{"formula": "In5N4As", "sg": "Imm2", "xc": "DFT-PBEsol", "bulk modulus B_0 [GPa]": 111}
{"formula": "InPd2Y", "sg": "Fm-3m", "xc": "DFT-PBEsol", "atomic volume [Å³ per atom]": 18.7}
{"formula": "BeMgO2", "sg": "Cm", "xc": "DFT-PBEsol", "directional harmonic mean hole mass ⟨1/m_h*⟩⁻¹ [m_e]": 1.134, "G_H [GPa]": 56.87, "modulus of elasticity (Hill average) [GPa]": 151.4, "largest normal-mode wavenumber at the simulation cell's Brillouin-zone center [cm^-1]": 837.9, "excess enthalpy over a mechanical mixture of P63mc BeO and P63mc MgO [meV/atom]": 146.6, "Poisson's ratio ν_H in the Hill approximation": 0.331}
{"formula": "AlZr2N", "sg": "R3m", "xc": "DFT-PBEsol", "atomic volume [Å³ per atom]": 16.1}
{"formula": "TaLa2NaSO5", "sg": "Pc", "xc": "BEEF-vdW", "remark": "doubtful: it includes the strain energy of another functional's geometry", "excess enthalpy over a mechanical mixture of P21/c NaLa2TaO6 and P21/c NaLa2TaS6 [meV/atom]": 25.31}
{"formula": "Pt3Al", "sg": "Fm-3m", "case": "on the lattice of Cu3Al", "xc": "DFT-r2SCAN", "remark": "without LO-TO splitting", "highest Γ-point phonon frequency [cm^-1]": 355}
{"formula": "Sr2K2AsP", "sg": "P-4m2", "case": "lattice fixed to that of K2Ba2AsP", "xc": "DFT-PBEsol", "minimum optical phonon frequency ω_min at the Γ point (imaginary modes negative) [cm^-1]": 54.13}
{"formula": "Cd2SiS4", "sg": "I-42m", "case": "+2% uniaxial strain along [100]", "xc": "r2SCAN+D4", "⟨ε_∞⟩": 4.848, "orientationally averaged refractive index in the long-wavelength limit": 2.202}
{"formula": "V3Cu", "sg": "Cmmm", "case": "at 20 GPa", "xc": "DFT-HSE06", "minimum optical phonon frequency ω_min at the Γ point (imaginary modes negative) [cm^-1]": 96.52}
{"formula": "Pt3Ta4", "sg": "P6/mmm", "xc": "DFT-PBEsol", "atomic volume [Å³ per atom]": 16.5}
{"formula": "VCs2I3F", "sg": "Immm", "case": "under uniaxial strain of +3% in the [010] direction", "xc": "PET-OMat-S (machine-learned potential)", "minimum optical phonon frequency ω_min at the Γ point (imaginary modes negative) [cm^-1]": -34.85}
{"formula": "MoWTaNb", "sg": "Pmmm", "xc": "PET-MAD-S 1.6 (machine-learned potential)", "minimum optical phonon frequency ω_min at the Γ point (imaginary modes negative) [cm^-1]": 124.5}
{"formula": "MoNi3Zn2", "sg": "P4/mmm", "xc": "DFT-PBEsol", "atomic volume [Å³ per atom]": 11.9}
{"formula": "Mo6GeSi", "sg": "Pm-3", "xc": "rev-vdW-DF2", "formation energy per atom [eV atom⁻¹]": -0.23}
{"formula": "CuO", "sg": "F-43m", "case": "under uniaxial strain of +2.4% in the [110] direction", "xc": "MS-B86bl", "near-Fermi-level density of states (DOS, window half-width ≈ 0.2 eV) [states/eV per atom]": 1.202, "mean Fermi speed [10⁵ m/s]": 2.716, "strain energy [meV/atom]": 0.121, "uniaxial normal stress (compression negative) [GPa]": 1.220}
{"formula": "Sr2CdO3", "sg": "Immm", "case": "on the lattice of Ca2CdO3", "xc": "SCAN+rVV10", "theoretical VBM–CBM gap [eV]": 2.96}
{"formula": "AlN", "sg": "Fm-3m", "case": "at 5 GPa", "xc": "HSE06+BSE", "n at 589 nm including e–h interaction": 2.367, "expt.": "AlN (P63mc) at ambient pressure: refractive index 2.15 (infrared)"}
{"formula": "MoWS4", "sg": "P-6m2", "case": "under uniaxial strain of -3% in the [11-20] direction", "xc": "r2SCAN+D3(BJ)", "strain energy [meV/atom]": 12.86, "uniaxial normal stress (compression negative) [GPa]": -7.785}
{"formula": "zircon VScO4", "case": "at p = 8 GPa", "xc": "optB88-vdW", "atomic volume [Å³ per atom]": 11.4, "expt.": "VScO4 (I41/amd) at ambient pressure: volume 11.72 Å³/atom (diffraction)"}
{"formula": "Ga2Te5", "sg": "I4/m", "xc": "DFT-PBEsol", "atomic volume [Å³ per atom]": 30.1}
{"formula": "CrSb2", "sg": "I4/mcm", "xc": "DFT-r2SCAN", "total magnetic moment per atom [μ_B/atom]": 1.03, "expt.": "saturation moment per atom 0.4 μB (saturation moment)"}
{"formula": "W2SiP", "sg": "P4mm", "xc": "DFT-PBEsol", "near-Fermi-level density of states (DOS, window half-width ≈ 0.2 eV) [states/eV per atom]": 0.280, "mean Fermi speed [10⁵ m/s]": 6.272, "G_H [GPa]": 176.1, "modulus of elasticity (Hill average) [GPa]": 429.3, "c11 [GPa]": 435.1, "c12 [GPa]": 177.5}
{"formula": "Zn2SeTe", "sg": "P3m1", "xc": "DFT-PBEsol", "conduction-band effective mass [m_e]": 0.09}
{"formula": "MnCN2", "sg": "P-6m2", "xc": "DFT-PBEsol", "bulk modulus B_0 [GPa]": 100}
{"formula": "CaF2", "sg": "P42/mnm", "xc": "DFT-PBEsol", "bulk modulus B_0 [GPa]": 70, "expt.": "CaF2 (fluorite, Fm-3m): bulk modulus 83 GPa"}
{"formula": "In5P2N2Sb", "sg": "Cm", "xc": "BLYP", "remark": "doubtful: it includes the strain energy of another functional's geometry", "formation energy per atom [eV atom⁻¹]": 0.10}
{"formula": "TiLuNO2", "sg": "I212121", "case": "lattice fixed to that of LaTiNO2", "xc": "DFT-HSE06", "theoretical direct band gap [eV]": 2.731}
{"formula": "IrNaS2", "sg": "P-3m1", "xc": "DFT (LDA)", "theoretical VBM–CBM gap [eV]": 0.92}
{"formula": "RuTiTe", "sg": "F-43m", "xc": "DFT-r2SCAN", "atomic volume [Å³ per atom]": 19.0}
{"formula": "CuAu4Si", "sg": "Cmmm", "case": "lattice fixed to that of Au4CuGa", "xc": "SCAN+rVV10", "theoretical VBM–CBM gap [eV]": 0.00}
{"formula": "Ti3ZnCo2", "sg": "P4/mmm", "xc": "PET-OMat-S (machine-learned potential)", "c44 [GPa]": 52.02, "Poisson's ratio ν_H in the Hill approximation": 0.371, "isotropic aggregate V_P [km s⁻¹]": 5.417, "transverse elastic wave velocity in the polycrystal [km s⁻¹]": 2.455, "Debye temperature Θ_D from the average sound velocity [K]": 342.0}
{"formula": "Al6PAs2Sb3", "sg": "P3m1", "case": "+1.5% biaxial strain parallel to (0001)", "xc": "DFT-HSE06", "theoretical direct band gap [eV]": 0.895}